Calculated properties

compound & symmetry & system & functional & volume [Å³ per atom] & experiment \\
\hline
PbSc$_{2}$SnO$_{6}$ & P4/mmm, No. 123 & - & DFT-PBEsol & 13.0 & - \\
Sc$_{2}$AlN$_{3}$ & I4/mmm, No. 139 & [110] axis strained uniaxially by +2% & DFT-PBE & 10.8 & - \\
beta-gallium(II) sulfide & - & - & PET-OMAD-S+D3(BJ) (machine-learned potential) & 20.2 & volume = 21.57 Å³/atom (diffraction) \\
face-centered cubic molybdenum & - & - & PBE+SOC & 16.1 & Mo (Im-3m): volume = 15.57 Å³/atom (diffraction) \\
Al2MnNi & P4/mmm & - & DFT-PBE & 12.6 & - \\
GaAlN$_{2}$ & Pm, No. 6 & - & PET-OMat-S+D3(BJ) (machine-learned potential) & 8.8 & - \\
Mg3ZnSe4 & Pm-3m & - & DFT-PBE & 20.5 & - \\
4H-SiC & P63mc & +0.5% uniaxial strain along [0001] & DFT (r2SCAN) & 10.4 & unstrained SiC (R3m): volume = 10.33 Å³/atom (diffraction) \\
cubic zinc telluride & - & - & DFT (r2SCAN) & 28.6 & volume = 28.22 Å³/atom (diffraction) \\
BiSbSeTe$_{2}$ & Imm2, No. 44 & [100] axis strained uniaxially by +1.5% & DFT-PBE & 31.4 & - \\
Sr$_{2}$FeNiO$_{5}$ & Fmm2, No. 42 & - & PBE+U & 14.0 & - \\
paraelectric hexagonal yttrium manganite & - & +1% biaxial strain parallel to (10$\bar{1}$0) & DFT-PBE & 12.9 & unstrained YMnO3 (P63cm): volume = 12.49 Å³/atom (diffraction) \\
Li$_{3}$NO$_{4}$ & Pnma, No. 62 & - & MACE-MPA-0+D3(BJ) (machine-learned potential) & 9.2 & - \\
InScMn2O6 & P-3m1 & -2.4% biaxial strain in the (0001) plane & DFT-PBEsol & 10.9 & - \\
Ag2Cd & I4/mmm & - & PET-OMAD-S (machine-learned potential) & 17.6 & - \\
LaScIr4 & F-43m & - & optB88-vdW & 18.2 & - \\